compound  space group  system  theory  remark  volume [Å³ per atom]  lab value
full-Heusler VRu2Si  -  at 7.5 GPa  HISS  not the ground state  12.2  -
CuPt-ordered In0.5Al0.5P  -  at 6 GPa  PBEsol+D3(BJ)  -  21.1  -
SrIn2P2  P6_3/mmc  -  PBEsol  -  25.7  volume = 25.86 Å³/atom (90 K, diffraction)
NbV2Si6  C222  -  r2SCAN+SOC  -  13.2  -
MgLaAg2  R-3m  -  r2SCAN  -  24.1  -
LuInSe2  R3m  -  r2SCAN+rVV10+SOC  -  26.9  -
FrKAg2Te2  P-3m1  -  r2SCAN  -  35.4  -
Al4RhNi  I422  -  PBEsol  -  14.7  -
GeBi2Te4  R-3m  -1.2% uniaxial strain along [1-100]  rVV10  -  33.8  unstrained GeBi2Te4 (R-3m): volume = 29.61 Å³/atom (diffraction)
BeZnSe2  Pna2_1  at 3 GPa  PBEsol  -  18.7  -
NaLiMgS2  P3m1  -  PET-MAD-S 1.6 (machine-learned potential)  -  19.5  -
molybdenum monophosphide  P-6m2  -  HSE06  -  14.1  volume = 14.35 Å³/atom (diffraction)